ThCu2Al3 (space group P6/mmm) was studied in DFT-r2SCAN, where its modulus of elasticity in shear equals 71 GPa and its elastic modulus equals 177 GPa.
Within DFT-r2SCAN, NiVO4 (space group C2/c) is found to have a mean atomic volume of 11.0 A^3/atom.
Within DFT-HSE06, CaLa4Si3O13 (space group P63) is found to have a calculated Eg (direct) of 6.49 eV.
Within r2SCAN (on a learned potential's structures, which DFT didn't relax again where its forces were small, with any size correction from that potential's own relaxations), RbPaO3 (space group Pm-3m) (ion: Rb, by: vacancy, directions: 1) is found to have a migration energy for vacancy-mediated Rb diffusion along the most favorable pathway of 3.32 eV.
Within r2SCAN+rVV10, Ba2SnTe3 (space group Pnma) is found to have a ρ of 4.83 g/cm^3, an energy relative to the most stable decomposition products of 197 meV atom⁻¹ and a cohesive energy per atom of 3.88 eV/atom.
Within DFT-r2SCAN, a dilute Sn solute in CoIr3 (space group I4/mmm) is found to have a dilute heat of solution of Sn of 0.37 eV, a Sn solution enthalpy at saturation of 0.88 eV and a lattice volume change per dissolved tin atom of 8.1 Å^3.
Oxygen in an interstitial position (O_i) in ordered Zr0.25Ti0.75As (space group P3m1) was studied in DFT-r2SCAN (remark: in a cell of 24 atoms), where its single-atom oxygen binding energy in the host equals 2.02 eV and its V(host + one O atom) − V(host) equals 9.8 Å^3.
Within DFT-r2SCAN, Cu2ZnSiSeS3 (space group Pc) is found to have a modulus of elasticity in shear of 37 GPa and an elastic modulus of 96 GPa.
The (10-10) surface of Sc6FeTe2 (space group P-62m) was studied in DFT-r2SCAN, where its Ead (intact CH4, r2SCAN) equals -0.13 eV.
Within r2SCAN+rVV10, orthorhombic GdTiO3 is found to have a max. atomic moment of 6.80 μ_B, a magnetization of 1.20 T and an E(lowest non-FM order) − E(FM) of -35 meV per magnetic atom. Experimentally, GdTiO3 (Pnma) has a saturation moment per atom of 1.216 μB (single crystal, 5 K, vibrating-sample magnetometry at 9 T).
Hydrogen in an interstitial position (H_i) in Y2ScN3 (space group P-3m1) was studied in a hydrogen-like model (on r2SCAN's band mass) (remark: a hydrogen-like estimate), where its donor ionisation energy EC − ED calculated with HSE06 equals 0.00 eV and its deepest defect energy level above the VBM or below the CBM, whichever is closer (DFT-HSE06) equals 0.00 eV.
Within DFT-r2SCAN, the (010) surface of HgZn2Te3 (space group Cc) is found to have an E_vac − E_VBM of 5.31 eV.
A (101)-oriented surface of Er2FeGa8 (space group P4/mmm) was studied in DFT-r2SCAN, where its E_surf equals 1.23 J m-2.
Within DFT-r2SCAN, Ti3MoIr (space group I4mm) is found to have a ρ of 9.26 g/cm^3, an energy relative to the most stable decomposition products of 84 meV atom⁻¹, a cohesive energy per atom of 5.84 eV/atom and a density of states at the Fermi energy of 1.09 per eV per atom.
Within DFT-r2SCAN, a (101)-oriented surface of Na3W2N5 (space group I41) is found to have an E_surf of 0.93 J m-2.
Sc2GeTe4 (space group Imma) was studied in DFT-HSE06, where its calculated Eg (direct) equals 1.01 eV.